First-principles data

Compound & Symmetry & Functional & Remark & Result & experiment \\
\hline
ZrGaSi$_{2}$ & Cmcm, no. 63 & PET-MAD, harmonic, on a structure that the potential relaxed and DFT didn't & - & frequency of the softest zone-centre optic mode with a machine-learning interatomic potential (negative when imaginary) 70 1/cm; highest Γ-point phonon frequency without LO-TO splitting (machine-learning potential) 408 1/cm; lowest cell-doubling zone-boundary phonon frequency (MLIP, imaginary modes shown as negative) 32 1/cm; MLIP minimum phonon frequency ω$_{min}$ (negative if imaginary, otherwise 0) 0 1/cm; MLIP maximum phonon frequency 419 1/cm; mean phonon frequency ⟨ω⟩ (MLIP) 218 1/cm & - \\
Cr2GeTe3 & P21/m & r²SCAN+rVV10 & - & heat of formation -0.4 eV atom⁻¹ & - \\
rock-salt MnO & Fm-3m & r²SCAN & - & cell volume per atom 11 Å³ per atom & volume = 10.98 Å³/atom (diffraction) \\
CaS3O9 & C2 & derived from DFT (r²SCAN) & - & band gap of the r2SCAN starting point for G0W0 2.71 eV & - \\
Mg$_{2}$Fe$_{2}$Tc$_{2}$O$_{9}$ & P-3c1, no. 165 & r²SCAN & - & crystallographic density D$_{x}$ 5.34 g/cc; decomposition energy ΔE$_{d}$ (compound minus competing phases) 13 meV atom⁻¹; E$_{coh}$ per atom 5.41 eV atom⁻¹ & - \\
MnGaN$_{2}$ (101) & I-42d, no. 122 & r²SCAN & - & surface energy σ 1.8 J m-2 & - \\
Zr$_{2}$SiN$_{4}$ & Pmna, no. 53 & r²SCAN & - & magnetic moment per atom 0.0 μB per atom & - \\
Bi$_{2}$IrTe$_{5}$ & P-3m1, no. 164 & r²SCAN+rVV10 & - & magnetic moment per atom 0.0 μB per atom & - \\
InAl3O6 & Pbca & r²SCAN & - & cell volume per atom 11 Å³ per atom & - \\
Ba$_{2}$Sb & I4/mmm, no. 139 & r²SCAN+rVV10 & the magnetic order is undecided & magnetic moment per atom 0.1 μB per atom & - \\
Na$_{4}$SrLa$_{3}$Ta$_{2}$V$_{6}$O$_{24}$ & C2, no. 5 & r²SCAN & the magnetic order is undecided & maximum local magnetic moment 0.97 μ_B; magnetization 0.18 T; absolute DOS spin polarization at E$_{F}$ 100 %; lowest energy among non-FM spin configurations, referenced to FM 0.0 meV per magnetic atom & - \\
ScCo$_{2}$Pt & P4mm, no. 99 & r²SCAN & - & cell volume per atom 14 Å³ per atom & - \\